First-principles data

LDA gives Sc2HfSnC in P4/mmm, no. 123 an enthalpy of formation of -0.78 eV atom⁻¹. WC predicts that ScCo3B2 in P6/mmm, no. 191 has a density of states N(E) averaged over approximately EF ± 0.2 eV of 0.508 states/eV per atom. DD-r2SCANH gives LiCuGa2S4 in I-42m a calculated bandgap energy of 2.81 eV. GGA-PBEsol gives wurtz-stannite Ag2CdSiS4 (+2.4% (010) biaxial strain, out-of-plane dimension fixed) (remark: doubtful) a static relative permittivity of 10.3. PET-OMAD-S (machine-learned potential) gives PbGe2Si2 in Imm2, no. 44 (in the SnGe2Si2 lattice) (remark: without LO-TO splitting) a top zone-centre optical mode of 460 cm^-1. GFN1-xTB (tight binding) gives InGa2P2As in I-4m2, no. 119 an atomic volume of 23.6 Å3/atom. LDA gives AgI in Fm-3m, no. 225 an atomic volume of 25.9 Å3/atom. Experimentally, AgI (P6mm) has a volume of 34.45 Å³/atom (diffraction). r²SCAN gives Hf3N4 in C2/m, no. 12 an atomic volume of 13.0 Å3/atom. Measurements on Hf3N4 (I-43d) find a volume of 10.75 Å³/atom (diffraction). r2SCAN+SOC predicts that Ag4SnBi in F-43m, no. 216 has an enthalpy of formation of 0.13 eV atom⁻¹. LDA gives AgPN2 in I-42d, no. 122 (at p = 4 GPa) an atomic volume of 10.5 Å3/atom. r²SCAN gives Si4Ge3C in P-43m, no. 215 a density of states N(E) averaged over approximately EF ± 0.4 eV of 0.070 states/eV per atom and a mixing energy relative to SiC and SiGe in the F-43m structure of 284.2 meV per atom. PET-OMat-S (machine-learned potential) predicts that BaCaZnSb2 in Cmc21, no. 36 has a lowest q = 0 optical phonon frequency ν_opt (minus sign if imaginary) of 46.37 cm^-1, an average lattice thermal conductivity at 300 K of 1.391 W/(m K) and a κl,avg (300 K, no isotope scattering) of 1.401 W/(m K). PBEsol+D3(BJ)+SOC predicts that InGa2N3 in P3m1, no. 156 (in the InAl2N3 lattice) has a calculated minimum direct band gap of 0.641 eV. HSE predicts that La2Ag3AuSi4 in C222, no. 21 (at p = 4.5 GPa) has a calculated bandgap energy of 0.00 eV. HSE predicts that Zr6NiGa2 in P-62m, no. 189 has a density of states N(E) averaged over approximately EF ± 0.4 eV of 0.836 states/eV per atom and a maximum zone-centre phonon frequency ω_max of the modelled cell of 221.9 cm^-1. r²SCAN gives chalcopyrite CuInTe2 (ε_[100] = -1%, uniaxial) (remark: without LO-TO splitting) a top zone-centre optical mode of 172 cm^-1. GGA-PBEsol predicts that Sc2HfCu in P4/mmm, no. 123 (ε_[001] = +1%, uniaxial) has a lowest q = 0 optical phonon frequency ν_opt (minus sign if imaginary) of 105.2 cm^-1. r2SCAN+rVV10 predicts that CrNb2CN2 in Immm, no. 71 has an enthalpy of formation of -0.89 eV atom⁻¹. rSCAN predicts that ordered ZrSn0.5Ge0.5O4 in Cmmm, no. 65 has a calculated minimum direct band gap of 2.347 eV. GGA-PBEsol predicts that HfSc2B6 in P6/mmm, no. 191 has an electrical resistivity at 300 K of 8.4 μΩ-cm. HISS gives TaVCSe2 in P3m1, no. 156 a calculated bandgap energy of 0.00 eV. GGA-PBEsol predicts that Mg5PdZn in P4/mmm, no. 123 has an atomic volume of 19.8 Å3/atom. HSE06@PBE predicts that Ca3NSb in Pm-3m, no. 221 has a calculated minimum direct band gap of 1.327 eV. r²SCAN gives LaZnSn2 in P4/nmm, no. 129 an elastic stiffness constant C33 of 69.56 GPa, an elastic stiffness constant C44 of 35.37 GPa, a Hill-averaged Poisson ratio of 0.258, a longitudinal acoustic velocity (polycrystalline average) of 3.836 km/s, a transverse elastic wave velocity in the polycrystal of 2.191 km/s and a Debye temperature (elastic) of 244.7 K. DD-r2SCANH gives SrCaZnAs2 in Cmc21 (+1.6% biaxial strain in the (100) plane) a calculated bandgap energy of 1.54 eV. r²SCAN predicts that ordered Hg0.5Zn0.5S0.5Se0.5 in R3m, no. 160 has an orientationally averaged effective hole mass (harmonic average) of 0.175 m_0. WC gives α-Ti in P63/mmc, no. 194 a density of states N(E) averaged over approximately EF ± 0.2 eV of 1.171 states/eV per atom and an average Fermi velocity of 2.629 10⁵ m/s. GGA-PBEsol gives ordered ZnTe0.5Se0.5 in Cm, no. 8 ((001) plane strained biaxially by +0.8%) (remark: doubtful) a static relative permittivity of 9.7. PET-OMat-S (machine-learned potential) predicts that MgLaZn2In in I-4m2 has an atomic volume of 22.9 Å3/atom. SevenNet-0 (machine-learned potential) predicts that Tl2ZnSiTe4 in I-42m, no. 121 has an enthalpy of formation of -0.32 eV atom⁻¹. PET-OMat-S (machine-learned potential) gives MnRhPtZn in F-43m, no. 216 a bulk modulus K of 174 GPa. B3LYP gives RbCdP in P63/mmc, no. 194 a calculated bandgap energy of 1.17 eV.